Calculated properties

Experimentally, La2MgTiO6 (P21/c) has a = 5.564 Å (powder XRD, on the paper's own axes). Within HSE06+D3, La2MgTiO6 (space group P21/c) is found to have a lattice parameter along the a axis of 5.494 angstrom, a b-axis lattice constant of 5.513 angstrom, a cell length c of 9.506 angstrom and an interaxial angle β of 125.23 deg. In the lab, BaSO4 (Pnma) shows a = 8.881 Å (synchrotron powder XRD, on the paper's own axes). BaSO4 (space group Pnma) was studied in rev-vdW-DF2, where its lattice parameter along the a axis equals 8.884 angstrom, its b-axis lattice constant equals 5.448 angstrom and its cell length c equals 7.164 angstrom. When ZnIn2Te4 (I-4) is measured, a = 6.122, c = 12.24 Å (defect chalcopyrite, 298 K). Within BEEF-vdW, zinc indium telluride (ZnIn2Te4) (space group I-4) is found to have a lattice parameter along the a axis of 6.293 angstrom and a cell length c of 12.704 angstrom. As measured, Sr2SnSe5 (P21212) has a = 12.028, b = 16.541, c = 8.611 Å (293 K, diffraction, on the paper's own axes). Sr2SnSe5 (space group P21212) was studied in vdW-DF2, where its lattice parameter along the a axis equals 12.545 angstrom, its b-axis lattice constant equals 17.277 angstrom and its cell length c equals 8.926 angstrom. As measured, HgIn2Te4 (I-42m) has a = 6.186, c = 12.37 Å (defect stannite). HgIn2Te4 (space group I-42m) was studied in r2SCAN+D3, where its lattice parameter along the a axis equals 6.221 angstrom and its cell length c equals 12.690 angstrom. When ScSi (Cmcm) is measured, a = 3.988, b = 9.882, c = 3.659 Å (powder, experimental cell quoted from ICSD 42946, on the paper's own axes). CrB-type ScSi (space group Cmcm) was studied in r2SCAN0, where its lattice parameter along the a axis equals 3.984 angstrom, its b-axis lattice constant equals 9.870 angstrom and its cell length c equals 3.645 angstrom. Experimentally, Nb2SnC (P63/mmc) has a = 3.241, c = 13.802 Å. Within r2SCAN0, Nb2SnC MAX phase (space group P63/mmc) is found to have a lattice parameter along the a axis of 3.246 angstrom and a cell length c of 13.654 angstrom. In the lab, CdSb (Pbca) shows a = 6.47 Å (300 K, on the paper's own axes). cadmium antimonide (CdSb) (space group Pbca) was studied in HSE06+D3, where its lattice parameter along the a axis equals 6.369 angstrom, its b-axis lattice constant equals 8.198 angstrom and its cell length c equals 8.460 angstrom. Experiment gives In4Se3 (Pnnm) a = 12.308 Å (single crystal, single-crystal X-ray diffraction, on the paper's own axes). tetraindium triselenide (In4Se3) (space group Pnnm) was studied in HSE06+D3, where its lattice parameter along the a axis equals 12.188 angstrom, its b-axis lattice constant equals 14.928 angstrom and its cell length c equals 4.072 angstrom. When GeO2 (P42/mnm) is measured, a = 4.395, c = 2.859 Å (rutile). Within r2SCAN+D3, rutile GeO2 (space group P42/mnm) is found to have a lattice parameter along the a axis of 4.398 angstrom and a cell length c of 2.866 angstrom. Within vdW-DF3-opt2, Ba2V2Te2O11 (space group P21/m) is found to have a lattice parameter along the a axis of 7.460 angstrom, a b-axis lattice constant of 7.664 angstrom, a cell length c of 9.552 angstrom and an interaxial angle β of 93.57 deg. Experimentally, KAl3(SO4)2(OH)6 (R-3m) has a = 6.981, c = 17.331 Å (alunite). alunite (KAl3(SO4)2(OH)6) was studied in revPBE, where its lattice parameter along the a axis equals 7.142 angstrom and its cell length c equals 18.497 angstrom.